First-principles data

- orthorhombic K2NiS2 [Immm]: hybrid DFT (HSE06) theoretical band-gap energy 2.6 eV
- CaCr2O4 [Pnma]: r2SCAN+U atomic volume 10 Å³/atom [experiment: volume = 10.23 Å³/atom (diffraction)]
- tetragonal W2Be [I4/mcm]: DFT (r2SCAN) bulk modulus B 281 GPa
- tetragonal MgPt3 [I4/mmm]: r2SCAN+rVV10 density 16.81 g/cc, energy relative to competing phases 28 meV atom⁻¹, E_coh 5.62 eV atom⁻¹, density of states at the Fermi level 0.72 per eV per atom
- monoclinic Rh3In2Al [P2/m]: DFT (r2SCAN) bulk modulus B 180 GPa
- monoclinic TlBi3In7SbS18 [Pm]: HSE06+D3 theoretical E_g^dir 2.36 eV, density 5.72 g/cc, energy relative to competing phases 19 meV atom⁻¹
- Tl2SrS2 [R-3m]: hybrid DFT (HSE06) theoretical band-gap energy 2.1 eV
- tetragonal K2HgGeS4 [I-42m]: hybrid DFT (HSE06) theoretical E_g^dir 3.26 eV, bandgap calculated with spin–orbit coupling (SOC) 3.20 eV